First-principles data

At the HSE level, AgB3O5 [Pna21] shows a calculated least direct gap of 4.52 eV and a calculated band gap with spin-orbit coupling of 4.48 eV.

At the HSE level, CuCoO3 [R-3] shows a calculated least direct gap of 2.31 eV.

At the HSE level, HfMgY2O6 [No. 146] shows a calculated least direct gap of 6.37 eV, a calculated band gap with spin-orbit coupling of 6.36 eV and a calculated least direct gap with spin-orbit coupling of 6.36 eV.

According to HSE, Mo2Cs3O8H [No. 12] has a calculated least direct gap of 5.89 eV and a calculated band gap with spin-orbit coupling of 5.82 eV.

At the r²SCAN level, Na2SnC4O8 [No. 15] shows a calculated least direct gap of 3.16 eV and a calculated band gap with spin-orbit coupling of 3.11 eV.

At the r²SCAN level, RbNa2PuF6 [R3] shows a calculated least direct gap of 1.25 eV and a calculated band gap with spin-orbit coupling of 1.07 eV.

According to HSE, CS14 [No. 166] has a calculated least direct gap of 3.50 eV and a calculated band gap with spin-orbit coupling of 3.34 eV.

When RhAgO2 (R-3m) is measured, the band gap is 1.7 eV (powder, diffuse reflectance). At the HSE level, RhAgO2 [No. 194] shows a calculated least direct gap of 2.46 eV and a calculated band gap with spin-orbit coupling of 2.11 eV.

At the r2SCAN+rVV10 level, C10H7F2MnO2 [No. 2] shows a calculated least direct gap of 3.31 eV.

At the HSE level, Cu3CoO6 [Cmmm] shows a calculated least direct gap of 0.83 eV.

At the HSE level, Ba6As3N [No. 148] shows a calculated least direct gap of 1.36 eV and a calculated band gap with spin-orbit coupling of 1.23 eV.

According to HSE, Fe5K17O16 [No. 8] has a calculated least direct gap of 3.40 eV.

In the lab, AgSbS2 (miargyrite, monoclinic, Cc) shows a band gap of 1.72 eV (powder, diffuse reflectance spectroscopy). In the lab, AgSbS2 (phase not stated) shows a band gap of 1.72 eV. According to HSE, silver antimony sulfide [No. 43] has a calculated least direct gap of 1.22 eV, a calculated band gap with spin-orbit coupling of 1.01 eV and a calculated least direct gap with spin-orbit coupling of 1.17 eV.

At the HSE level, FrRh(SO4)2 [P-1] shows a calculated least direct gap of 3.80 eV, a calculated band gap with spin-orbit coupling of 3.61 eV and a calculated least direct gap with spin-orbit coupling of 3.80 eV.

At the HSE level, Ta2SnSrO7 [No. 119] shows a calculated least direct gap of 3.06 eV, a calculated band gap with spin-orbit coupling of 1.33 eV and a calculated least direct gap with spin-orbit coupling of 3.03 eV.

According to GW (G₀W₀@r2SCAN), Pr3SbO7 [No. 63] (remark: 4f levels left out) has a calculated least direct gap of 5.34 eV, a quasiparticle weight at valence top of 0.77, a quasiparticle weight at conduction bottom of 0.83, a calculated band gap with spin-orbit coupling of 5.05 eV and a calculated least direct gap with spin-orbit coupling of 5.32 eV.

At the HSE level, Sr2ZnNpO6 [C2/m] shows a calculated least direct gap of 3.77 eV.

According to HSE, Rb3NpS4 [P2/c] has a calculated least direct gap of 1.20 eV.

According to r2SCAN+rVV10, C10H12Br2O2 [No. 2] has a calculated least direct gap of 2.47 eV.

At the HSE level, lithium scandium tungstate [No. 15] shows a calculated least direct gap of 4.97 eV, a calculated band gap with spin-orbit coupling of 4.89 eV and a calculated least direct gap with spin-orbit coupling of 4.95 eV.

At the HSE level, EuNaP2O7 [No. 14] shows a calculated least direct gap of 3.00 eV.

According to HSE, PdCuTeO6 [No. 15] has a calculated least direct gap of 2.75 eV and a calculated band gap with spin-orbit coupling of 2.66 eV.

At the HSE level, Rb3HfF7 [Cm] shows a calculated least direct gap of 8.05 eV, a calculated band gap with spin-orbit coupling of 8.05 eV and a calculated least direct gap with spin-orbit coupling of 8.06 eV.

According to HSE, Sm2Tc2O7 [Fd-3m] (remark: 4f levels left out) has a calculated least direct gap of 2.95 eV.